Calculated properties

Formula  Symmetry  Functional  Remark  Result  measured
InGaS$_2$  No. 10  DFT-r2SCAN  -  density 4.21 g/cc; energy relative to competing phases 56 meV/atom; E$_{coh}$ 3.47 eV/atom  -
LiMnVO5  R32  r2SCAN+U  -  calculated minimum direct band gap 2.07 eV  -
BaCdPb  No. 187  DFT-r2SCAN  -  formation energy -0.6 eV/atom  -
MnCr$_2$S$_4$  No. 12  DFT-r2SCAN  -  density 3.91 g/cc; energy relative to competing phases 32 meV/atom; E$_{coh}$ 4.22 eV/atom  -
LaIrC$_2$  No. 38  DFT-r2SCAN  -  magnetic moment 0.0 μB per atom  -
γ-Nb$_4$N$_3$  No. 139  DFT-r2SCAN  -  calculated VBM–CBM gap 0.0 eV  NbN0.75 (alloy): band gap 0 eV (metallic, no gap)
Co$_3$F$_8$  No. 12  r2SCAN+U  -  formation energy -2.2 eV/atom  -
Co(OH)$_3$  No. 4  r2SCAN+U+rVV10  -  formation energy -1.1 eV/atom  Co(OH)3 (phase not stated): formation enthalpy -1.09 eV/atom (298 K)
La$_2$BiI$_2$  No. 164  DFT-r2SCAN  -  magnetic moment 0.0 μB per atom  -
Pd$_2$O$_3$  No. 65  DFT-PBE  -  calculated VBM–CBM gap 0.0 eV  -
K$_{12}$Fe$_{24}$O$_{41}$  No. 10  r2SCAN+U  the magnetic order is undecided  magnetic moment 0.2 μB per atom  -
ThCo$_2$B$_2$  No. 139  DFT-PBE  -  formation energy -0.5 eV/atom  -
KLiSe  P4/nmm  DFT-r2SCAN  -  magnetic moment 0.0 μB per atom  -
CuVO3  C2/m  r2SCAN+U  -  formation energy -1.8 eV/atom  -
KScS$_2$  No. 194  DFT-HSE06  -  calculated VBM–CBM gap 2.8 eV  -
alpha-GeTe  No. 160  DFT-HSE06  -  calculated minimum direct band gap 0.98 eV  -
Li$_2$Be(CO$_3$)$_2$  No. 1  DFT-HSE06  -  formation energy -1.9 eV/atom  -
hexagonal CsAlF4  P-62m  DFT-HSE06  -  calculated VBM–CBM gap 9.2 eV  -
LiFe(AsO$_4$)(OH)  No. 2  r2SCAN+U  -  atomic volume 10 Å³ per atom  volume 10.33 Å³/atom (120 K, diffraction)
Rb2AuSb  Cmcm  r2SCAN+rVV10  -  bulk modulus B$_0$ 19 GPa  -
MgZr$_2$Cu$_3$  No. 164  DFT-PBE  -  bulk modulus B$_0$ 106 GPa  -
C$_3$H$_3$S$_2$Cl  No. 63  r2SCAN+D4  -  magnetic moment 0.0 μB per atom  -
CsYHgSe$_3$  No. 63  DFT-HSE06  -  calculated VBM–CBM gap 2.3 eV  band gap 2.54 eV (single crystal, (001) face, single-crystal optical absorption)
K$_{15}$Pb$_2$  No. 139  DFT-r2SCAN  -  density 1.47 g/cc; energy relative to competing phases 26 meV/atom; E$_{coh}$ 1.14 eV/atom; DOS at E$_F$ 0.71 per eV per atom  -
Dion–Jacobson layered perovskite CsLa$_2$Ti$_2$NbO$_{10}$  -  DFT-PBE  -  magnetic moment 0.0 μB per atom  -
Mn$_3$IrSi  No. 198  DFT-r2SCAN  -  density 9.20 g/cc; E$_{coh}$ 4.78 eV/atom; DOS at E$_F$ 0.43 per eV per atom  -
Cu$_{10}$Te$_4$S$_{13}$  No. 121  DFT-r2SCAN  the crystal is unstable  energy released on O$_2$ uptake 3.59 eV per molecule  -
K2LiAlSb2  Ibam  DFT-PBE  -  density 3.22 g/cc; energy relative to competing phases -68 meV/atom; E$_{coh}$ 2.56 eV/atom  -
BeV2O6  P43212  DFT-r2SCAN  -  magnetic moment 0.0 μB per atom  -
Li$_2$Si$_4$O$_9$  No. 5  DFT-r2SCAN  -  formation energy -2.9 eV/atom  -
NaYHg$_4$O$_4$  No. 12  DFT-r2SCAN  -  formation energy -1.4 eV/atom  -
Y$_3$SbTe$_2$Cl$_2$  No. 65  r2SCAN+rVV10  -  atomic volume 31 Å³ per atom  -